Computed values

[RPBE] rock-salt NbC [Fm-3m], at 1.5 GPa: average DOS within approximately ±0.2 eV of the Fermi level = 0.374 states/eV per atom, average band velocity magnitude at E_F = 7.972 10⁵ m/s
[DFT-PBE] MgSn2CdS4 [Cmmm], under 2 GPa pressure: V/N = 21.6 Å³ per atom
[DFT (LDA)] NbMo3S8 [P-6m2], uniaxial strain ε = -1.5% along [0001]: average DOS within approximately ±0.4 eV of the Fermi level = 0.191 states/eV per atom
[r2SCAN+rVV10] PbTaCSn [R3m]: V/N = 22.3 Å³ per atom
[rev-vdW-DF2] W2Ta2S5Se3 [P3m1]: average DOS within approximately ±0.4 eV of the Fermi level = 0.352 states/eV per atom
[non-SCC DFTB+LJ (tight binding)] BN, sheet, +3% biaxial strain in its plane: calculated bandgap energy = 3.85 eV
[GLLB-SC] BaSrTi2O6 [P4/mmm], +6.75% shear strain between [110] and [001]: calculated minimum direct band gap = 3.549 eV [experimental value: BaSrTi2O6 (alloy, Pm-3m): smallest direct gap 3.96 eV (film, optical transmittance)]
[DFT-PBE] Pb3ZrTi2O9 [P4mm], (001) biaxial strain, ε = +0.75%: calculated minimum direct band gap = 2.632 eV
[DFT (r2SCAN)] InVP2Cl2 [Pm]: magnetization M = 0.33 μB/atom
[PBE+D3(BJ)] ZrMo2ReS8 [P3m1], (0001)-plane biaxial strain: +2.4%, cell clamped out of plane: strain energy per atom = 14.56 meV per atom, avg. in-plane stress (+ = tension) = 5.469 GPa
[DFT (LDA)] Ag3In2Sn [P4/mmm], +1.5% uniaxial strain along [100] (remark: doubtful): strain energy per atom = 0.593 meV per atom
[DFT-PBE] Ba2AgInO4 [P4/mmm]: ΔH_f = -1.85 eV/atom
[PBE+D3(BJ)] Ga4TeSe2S [P3m1], uniaxially strained by +1% along [11-20], zero transverse strain: calculated minimum direct band gap = 0.325 eV
[GFN1-xTB (tight binding)] GeSi6C [Pm]: V/N = 19.2 Å³ per atom
[PET-OMat-S (machine-learned potential)] orthorhombic perovskite NaTaO3 [Pnma], uniaxial strain ε = -1% along [001]: strain energy per atom = 0.733 meV per atom, stress along the uniaxial loading direction (positive for tension) = -1.976 GPa
[DFT-PBEsol] SbGaSe2Te, two-dimensional (2D) nanosheet, in-plane strain: +1%, biaxial (remark: doubtful): ionization energy = 4.49 eV
[GFN1-xTB (tight binding)] InN, (0001) biaxial strain, ε = -2.25%: strain energy per atom = 7.504 meV per atom, avg. in-plane stress (+ = tension) = -3.107 GPa
[DFT-PBE] MgZn3O4 [P3m1], at the lattice parameters of CdZn3O4: calculated minimum direct band gap = 0.983 eV [experimental value: Mg0.25Zn0.75O (alloy, wurtzite, P63mc): band gap 3.8 eV (film, 300 K, optical absorption)]
[SCAN] RuNi2Ge [Fm-3m], on the lattice of RuNi2Sn: average DOS within approximately ±0.2 eV of the Fermi level = 0.802 states/eV per atom, average band velocity magnitude at E_F = 3.887 10⁵ m/s, spin polarisation of the electronic states near the Fermi level = -34.84 %, maximum spin magnetic moment on a single atom = 1.722 Bohr magnetons
[DFT-PBEsol] Pt3Al4 [C2/m]: mass per unit volume = 9.722 g cm⁻³, average nearest-neighbor distance = 2.464 angstrom, lattice parameter a = 11.11 angstrom, b lattice parameter = 3.990 angstrom, c-axis length = 5.653 angstrom, β (conventional cell) = 109.1 °
[MACE-MPA-0 (machine-learned potential)] La2AlTaO7 [Cmmm]: V/N = 14.5 Å³ per atom
[MACE-MPA-0 (machine-learned potential)] TiRuO3 [R3c]: V/N = 10.4 Å³ per atom
[DFT (LDA)] ZrGeSi2O8 [C2] (remark: doubtful: it includes the strain energy of another functional's geometry): ΔH_f = -2.80 eV/atom
[LAK] Mn2ZrTiO6 [R3]: maximum spin magnetic moment on a single atom = 4.427 Bohr magnetons
[SevenNet-0+D3(BJ) (machine-learned potential)] LaZnPO [P4/nmm]: bulk modulus = 80 GPa
[PET-MAD-S 1.6 (machine-learned potential)] AgGaSeS [I212121], -3% biaxial strain in the (001) plane, other dimensions held: strain energy per atom = 17.46 meV per atom, avg. in-plane stress (+ = tension) = -4.348 GPa
[SevenNet-0 (machine-learned potential)] Cu2ScAlO4 [P-3m1]: VRH shear modulus G = 49.96 GPa, E_VRH = 133.9 GPa, second-order elastic constant C11 = 187.8 GPa, second-order elastic constant C12 = 76.15 GPa, second-order elastic constant C13 = 92.32 GPa, second-order elastic constant C33 = 464.3 GPa
[DFT-PBE] MoWB2 [I4_1md]: average DOS within approximately ±0.2 eV of the Fermi level = 0.333 states/eV per atom
[MEAM (force field)] Ti3Ni4 [R-3], +1.12% shear strain between [11-20] and [1-100]: strain energy per atom = 0.247 meV per atom, τ_shear = 0.563 GPa
[DFT (r2SCAN)] InGaAsSb [Ima2]: E − E(Pmm2 ordering) = 1.736 meV per atom
[DFT-PBE] orthorhombic ZnGeN2 [Pna21], -1.5% biaxial strain in the (100) plane: V/N = 11.5 Å³ per atom [experimental value: unstrained ZnGeN2 (Pna21): volume 11.40 Å³/atom (diffraction)]
[DFT-PBE] Ca3MnAl2Si3 [P6_3/mmc]: ΔH_f = -0.30 eV/atom